Simulation summary

According to PET-OMAD-S (machine-learned potential), Cd3Hg3SSe5 (P3m1) has a lowest optical-branch frequency at the BZ center (negative for an imaginary mode) of 15.99 cm^-1.

At the GGA-PBE level, orthorhombic Na2SeO4 (Fddd) (+0.8% [001] uniaxial strain) shows an a-axis length of 6.176 Å, a lattice constant b of 10.34 Å, a unit-cell edge length c of 12.87 Å, a calculated density of 3.053 g cm⁻³, a mean nearest-neighbour (NN) spacing of 1.879 Å and a shortest bond length from O to its first coordination sphere of 1.676 Å. In the lab, Na2SeO4 (Fddd) shows a = 6.099, b = 10.163, c = 12.59 Å (diffraction, on the paper's own axes). In the lab, unstrained Na2SeO4 (Fddd) shows a density of 3213 kg/m³ (290 K).

At the GW (G₀W₀@PBE) level, cubic BaCl2 (+1.5% axial strain along [001] at fixed cross-section) shows a calculated smallest valence-to-conduction band gap at the same k-point of 7.752 eV.

According to GGA-PBEsol, diamond-cubic Ge (Fd-3m) has a calculated density of 5.267 g cm⁻³, a mean nearest-neighbour (NN) spacing of 2.459 Å, an a-axis length of 5.679 Å and a Ge-site bond length averaged over the 4 nearest neighbours of 2.459 Å. Measurements on it find a density of 5.32 g/cm³ (fcc, 293 K) and a = 5.657 Å (diamond, 300 K).

According to GGA-PBEsol, TaVP2 (Imm2) has a mean Fermi speed of 2.633 10⁵ m/s.

According to GFN1-xTB (tight binding), monoclinic PbSi2N4 (P21/m) has a lowest optical-branch frequency at the BZ center (negative for an imaginary mode) of 54.70 cm^-1.

At the GGA-PBEsol level, orthorhombic Sc2AuCdGe2 (Pmm2) shows a V/N of 18.4 Å3/atom.

According to PET-OMAD-S (machine-learned potential), tetragonal ordered InP0.5As0.5 (P-4m2) (+1% biaxial strain parallel to (110)) (remark: without LO-TO splitting) has a highest optical phonon frequency at Γ of 293 cm^-1.

At the r²SCAN level, rhombohedral ZrMoN2 (R-3m) shows a DOS within ~0.2 eV of E_F of 0.497 states/eV per atom and a mean Fermi speed of 4.919 10⁵ m/s.

According to LAK, orthorhombic ordered Al0.75Ga0.25Sb0.5As0.5 (Fmm2) (-0.8% biaxial strain parallel to (001)) has a calculated E_gap of 1.07 eV.

At the SCAN level, tetragonal Sr2TiMnO6 (P4/mmm) (-0.8% biaxial strain parallel to (001)) (remark: not the ground state) shows a maximum local spin moment of 2.601 μ_B.

At the MACE-MPA-0 (machine-learned potential) level, rhombohedral Ti4AlN5 (R-3m) shows an elastic constant C44 of 157.9 GPa, a VRH Poisson's ratio of 0.242, a longitudinal acoustic velocity (polycrystalline average) of 9.253 km s⁻¹, an aggregate shear-wave velocity V_S of 5.401 km s⁻¹ and a θ_D from elastic constants of 845.4 K.